YScInN3 (#156) was studied in DFT-r2SCAN, where its lattice constant a equals 3.339 Å and its lattice constant c equals 8.015 Å. Within DFT-PBE, a (001)-oriented surface of Pt (17.6 Å thin film) is found to have a density of states within about 0.2 eV of the Fermi level of 1.840 states/eV per atom. Within DFT-r2SCAN, HfVO4 (#31) is found to have a largest spin moment on one atom of 1.053 μB. Within DFT-r2SCAN, a (010)-oriented surface of Ni3Te2 (#11) (7.5 Å thin film) is found to have a computed band gap of 0.00 eV. Within DFT-PBE, a (110) film of InP (about 8 Å thick, with Bi for the outermost P) is found to have an ionization energy of 3.51 eV. Within DFT-PBEsol, ZrWO5 (#6) is found to have a lattice constant a of 3.884 Å, a lattice constant b of 3.782 Å, a lattice constant c of 6.561 Å, a density of 6.176 g/cm³, a mean distance to the nearest neighbour of 1.891 Å and a mean distance from W to its 6 nearest neighbours of 1.918 Å. The (010) surface of W2MoGeSi5 (Cm) (9.1 Å film) was studied in SevenNet-0 (machine-learned potential), where its surface energy equals 1.12 J/m2. Within DFT-PBEsol, an O_C center (next to 4 Ta and 2 V) in VTaC2 (#123) (1 in every 16 substituted) is found to have a density of states within about 0.4 eV of the Fermi level of 0.481 states/eV per atom. Within DFT-r2SCAN, YFeNi2Pt2 (#38) is found to have a density of states within about 0.4 eV of the Fermi level of 0.757 states/eV per atom, a spin polarisation near the Fermi level of -42.91 % and a largest spin moment on one atom of 3.074 μB. Within revPBE, a neutral Nb-on-Ti antisite in TiNbAlC (P-3m1) (32-atom cell) is found to have a density of states within about 0.4 eV of the Fermi level of 0.337 states/eV per atom. Within DFT-PBEsol, AgInTe2 (#160) (remark: doubtful: it includes the strain energy of another functional's geometry) is found to have an energy of formation of -0.13 eV/atom. In experiments on AgInTe2 (I-42d), the formation enthalpy is -115 kJ/mol, or -0.298 eV per atom (at 298 K, by electromotive force measurements). Within PBEsol+D3(BJ), a 2D sheet of ordered In0.5Ga0.5Se0.5Te0.5 (remark: doubtful) is found to have an electron affinity of 4.48 eV. A sheet of SnGeS2 (P21/m) (2 layers) was studied in DFT (LDA), where its ionization energy equals 5.02 eV. Al5InSbAs4P (Cm) was studied in DFT-PBEsol, where its bulk modulus equals 68 GPa. ordered Mg0.5Hg0.5In2S4 (#216) was studied in DFT-PBEsol, where its hole mass (harmonic mean over directions) equals 1.143 m_e, its shear modulus (Hill average) equals 23.06 GPa, its Young's modulus (Hill average) equals 62.41 GPa, its highest zone-centre vibration of the computed cell equals 350.8 cm⁻¹, its energy of mixing from HgIn2S4 and MgIn2S4 in the I41/amd structure equals 0.274 meV/atom and its Poisson's ratio (Hill average) equals 0.353. Within SevenNet-l3i5 (machine-learned potential), AgFeAs (#129) (remark: doubtful: it relaxed to a cell whose proportions differ from the given one's by over 8%) is found to have a volume of 16.0 Å³/atom.